Calculated properties

[WC] α-cristobalite SiO2: computed min. direct gap = 5.785 eV [expt.: SiO2 (P42/mnm): optical gap 8.75 eV (single crystal, 290 K, optical absorption threshold)]
[r2SCANh] monoclinic NaBi2NbSe6 in C2/m, #12 (remark: doubtful): computed min. direct gap = 0.734 eV
[DFT-r2SCAN] LiBC in P63/mmc: computed min. direct gap = 1.631 eV
[rSCAN] PbI2, sheet, isotropic in-plane strain of +1%: computed min. direct gap = 3.183 eV